formula & space group & system & experimental value & theory & remark & result \\
\hline
β-CuCl & - & ε_[1$\bar{1}$00] = -2%, uniaxial & unstrained CuCl (P63mc): volume = 21.25 Å³/atom (diffraction) & PW91 & - & volume per atom 19.8 Å³/atom \\
Ba2ZrTiO6 & P4/mmm & -1.6% biaxial strain in the (100) plane & - & rigid-ion Morse (force field) & - & volume per atom 13.5 Å³/atom \\
Cu$_{2}$S & Pn$\bar{3}$m, #224 & - & Cu2S (γ (chalcocite), P21/c): smallest direct gap = 1.7 eV (film, 300 K, transmission and reflection) & DFT-PBE & doubtful & calculated E$_{g}$^dir 1.605 eV \\
EuSi$_{2}$ & P4$_{1}$32, #213 & - & - & rSCAN & - & near-Fermi-level density of states (DOS, window half-width ≈ 0.4 eV) 0.973 states/eV per atom; spin polarization around the Fermi energy 88.27 %; highest spin moment of any atom 6.508 μB \\
HfNbN$_{2}$ & P4/mmm, #123 & ε_[100] = +1%, uniaxial & - & DFT-PBEsol & doubtful & strain energy 0.814 meV atom⁻¹ \\
ordered Ga$_{1.5}$Al$_{0.5}$O$_{3}$ & Cm, #8 & ε_[001] = -0.75%, uniaxial & - & MACE-MPA-0 (machine-learned potential) & - & strain energy 0.429 meV atom⁻¹; uniaxial normal stress (compression negative) -1.720 GPa \\
M'-YTaO$_{4}$ & - & at p = 2.5 GPa & YTaO4 (P2/c) at ambient pressure: volume = 12.25 Å³/atom (diffraction) & BLYP & - & volume per atom 12.8 Å³/atom \\
ordered TiS$_{1.5}$Se$_{0.5}$ & - & 2D sheet, -1% uniaxial strain along the shortest lattice vector & - & DFT (LDA) & - & ionisation energy 6.22 eV \\
FeGa$_{2}$ & P4/mmm, #123 & - & - & DFT-PBE & - & ρ$_{calc}$ 7.280 g/cc; average nearest-neighbor distance 2.554 angstrom; cell parameter a 2.722 angstrom; c-axis lattice parameter 6.010 angstrom; average nearest-neighbor distance at the 5-coordinate Ga site 2.582 angstrom \\
ordered Ga$_{0.5}$Al$_{0.5}$P & R3m, #160 & sheared by +2.4% between the [0001] and [1$\bar{1}$00] axes & - & GLLB-SC & - & effective mass of electrons 0.29 m0 \\
α-cristobalite GeO$_{2}$ & P4$_{1}$2$_{1}$2, #92 & - & GeO2 (P42/mnm): electronic permittivity = 4.1 (in the basal plane) & DFT-PBEsol & - & minimum optical phonon frequency ω$_{min}$ at the Γ point (imaginary modes negative) 71.31 cm-1; average ε$_{∞}$ 2.960 \\
Hf3Zr2S10 & - & sheet, +0.5% uniaxial strain along a shortest lattice vector & - & DFT-PBEsol & - & ionisation energy 6.32 eV \\
H2TaNbO6 & R-3 & - & - & DFT (LDA) & - & volume per atom 8.7 Å³/atom \\
GeSi$_{2}$ & C2/m, #12 & - & - & DFT-PBEsol & - & cell parameter a 12.92 angstrom; cell parameter along the b axis 3.908 angstrom; c-axis lattice parameter 5.510 angstrom; ρ$_{calc}$ 3.397 g/cc; average nearest-neighbor distance 2.368 angstrom; lattice parameter β (conventional cell) 115.2 deg \\
In$_{3}$AsSb$_{2}$ & I$\bar{4}$m2, #119 & - & - & DFT (LDA) & - & calculated band-gap energy 0.00 eV \\
TiVO$_{4}$ & Pc, #7 & ε_[010] = -2.25%, uniaxial & - & DFT-PBEsol & - & longest Ti bond length in the first coordination shell 2.116 angstrom; strain averaged over the two transverse directions 0.835 % \\